DFT results

Task: estimate the DFT (r2SCAN) result for Na2PbGeSe4 in Cm.
Answer: lowest zone-center optical phonon frequency (negative if imaginary) 41.96 1/cm

Q: What does DFT-PBEsol give for Co3RhSi8 in P422?
A: The volume per atom is 12.4 Å³ per atom.

Task: estimate the PET-OMat-S (machine-learned potential) result for rock-salt AlN.
Answer: volume per atom 8.4 Å³ per atom
Experimentally, AlN (P63mc) has a volume of 10.43 Å³/atom (diffraction).

Q: What does DFT (r2SCAN) give for Mg3Cd2ZnSe6 in P3m1?
A: The electron effective mass m* is 0.17 m_0.